- Al2PAs (space group P3m1), neutral As vacancy (site 3 of 3), 48-atom cell, from the pure elements: AM05 (remark: doubtful: it includes the strain energy of another functional's geometry) formation enthalpy 3.69 eV
- HfZr3O8 (space group I-42m): LDA calculated largest spacing between adjacent energy levels near the Fermi level 4.050 eV, calculated ε(lowest unoccupied) − ε(highest occupied) 4.050 eV
- gamma-TaNO(110), 11.1 Å film: PBEsol ionization potential (IP) 6.48 eV
- HfMoFe2Sb2 (space group R3m): PBEsol calculated min. direct gap 0.436 eV
- Au2InSb (space group P21/m), (100) surface, 11.2 Å film: r2SCAN+SOC (remark: doubtful) DOS within ~0.2 eV of EF 0.351 states/eV per atom
- Hf4PtCd (space group C2/m), (100) surface, 5.6 Å film: PBEsol mean NN distance 2.827 Å, extent of the slab's atomic coordinates along the surface normal 3.437 Å, minimum nearest-neighbour distance 2.806 Å
- Li2ZrTeO6 (space group R3): r2SCAN a-axis length 5.159 Å, lattice parameter c 13.90 Å; vs experiment: a = 5.173, c = 13.851 Å (diffraction)
- In2GaPAs2 (space group Imm2), Ti_In center (next to 4 As), 1 in 10: r2SCANh largest atomic spin magnetic moment 0.045 μ_B